DFT results

| formula | space group | theory | K<sub>0</sub> [GPa] | expt. |
|---|---|---|---|---|
| monoclinic Ca<sub>2</sub>MoRe<sub>2</sub>O<sub>12</sub> | C2/c, #15 | r2SCAN | 42 | - |
| monoclinic NbOF<sub>3</sub> | Cc, #9 | r2SCAN | 34 | - |
| orthorhombic Cu<sub>5</sub>Te<sub>4</sub> | Amm2, #38 | r2SCAN | 47 | - |
| Au2SnSb | P63/mmc | r2SCAN | 88 | - |
| orthorhombic ScSe<sub>2</sub>S | Cmcm, #63 | r²SCAN+rVV10 | 62 | - |
| sulvanite-type Cu3TaS4 | P-43m | r2SCAN | 42 | - |
| Ba6HfTe4S6 | P-3 | r²SCAN+rVV10 | 30 | - |
| tetragonal PdCdAs | I4/mmm, #139 | r2SCAN | 95 | - |
| tetragonal ReRu<sub>2</sub>Al<sub>3</sub>Ge<sub>2</sub> | P4mm, #99 | r2SCAN | 202 | - |
| cubic Mg<sub>2</sub>Zr<sub>6</sub>N<sub>7</sub>H | Fm-3m, #225 | r2SCAN | 222 | - |
| triclinic In<sub>2</sub>Te<sub>4</sub>S | P-1, #2 | r²SCAN+rVV10 | 19 | - |
| Th3PaC4 | C2/m | PBEsol | 145 | - |
| hexagonal SrZn<sub>5</sub> | P6/mmm, #191 | r2SCAN | 65 | - |
| trechmannite (AgAsS<sub>2</sub>) | - | r²SCAN+rVV10 | 38 | - |
| VOF3 | I41/a | r2SCAN | 14 | - |
| triclinic Mg<sub>8</sub>TiSn<sub>7</sub>N<sub>16</sub> | P1, #1 | r2SCAN | 133 | - |
| trigonal GaCrF<sub>6</sub> | P312, #149 | r²SCAN+U | 90 | - |
| trigonal KMn<sub>2</sub>FeO<sub>6</sub> | P-31m, #162 | r²SCAN+U | 63 | - |
| rhombohedral CaHf<sub>5</sub>TiTaCo<sub>7</sub>Sb<sub>7</sub>As | R3m, #160 | PBEsol | 128 | - |
| MgGa2Si2As4 | C2/m | r²SCAN+rVV10 | 55 | - |
| trigonal CsCoMn<sub>2</sub>O<sub>6</sub> | P-31m, #162 | r²SCAN+U | 70 | - |
| orthorhombic Sc<sub>3</sub>ZrN<sub>4</sub> | Cmmm, #65 | r2SCAN | 226 | - |
| α-SrCN<sub>2</sub> | - | r2SCAN | 57 | - |
| gamma-GeTe | Pnma, #62 | r²SCAN+rVV10 | 29 | GeTe (R3m): bulk modulus 35 GPa (synchrotron powder XRD in a diamond anvil cell) |
| Hf2ZrO3 | P-62m | r2SCAN | 218 | - |
| rhombohedral ScWC<sub>2</sub> | R-3m, #166 | r2SCAN | 270 | - |
| monoclinic LiMo<sub>3</sub>N<sub>4</sub> | Pc, #7 | r2SCAN | 269 | - |
| monoclinic ordered MoGa<sub>0.75</sub>Al<sub>4.25</sub> | C2, #5 | PBEsol | 126 | - |
| tetragonal Ta<sub>2</sub>VB<sub>2</sub> | P4/mbm, #127 | r2SCAN | 278 | - |
| cubic RbAu | Fm-3m, #225 | r²SCAN+rVV10 | 13 | - |
| orthorhombic VW<sub>4</sub>Mo<sub>4</sub> | Fmmm, #69 | r2SCAN | 287 | - |
| trigonal CuSi<sub>2</sub>P<sub>3</sub> | P3<sub>1</sub>, #144 | r²SCAN+rVV10 | 108 | - |